| formula | symmetry | case | experiment | functional | V/N [Å³/atom] |
|---|---|---|---|---|---|
| rhombohedral Pt2SSeTe2 | R3m, rhombohedral | - | - | rVV10 | 24 |
| monoclinic yttrium scandium oxide (YScO4) | Cm, monoclinic | at 9 GPa | - | r²SCAN+D3(BJ)-ATM | 11 |
| rhombohedral ordered Sn0.6Si0.3Ge0.1 | R3m, rhombohedral | at 6 GPa | - | GFN1-xTB (tight binding) | 27 |
| orthorhombic aluminum oxide (Al2O3) | Pbcn, orthorhombic | - | Al2O3 (R-3c): volume = 8.53 Å³/atom (diffraction) | PET-MAD-S 1.6 (machine-learned potential) | 8 |